## cadmium chloride (CdCl₂) in R3̄m, rhombohedral, isolated sheet, 3 layers
PBE0@PBE results
calculated band gap Eg: 5.72 eV
measured: bulk CdCl2 (R-3m): band gap = 6.4 eV (single crystal, near-normal-incidence reflectance)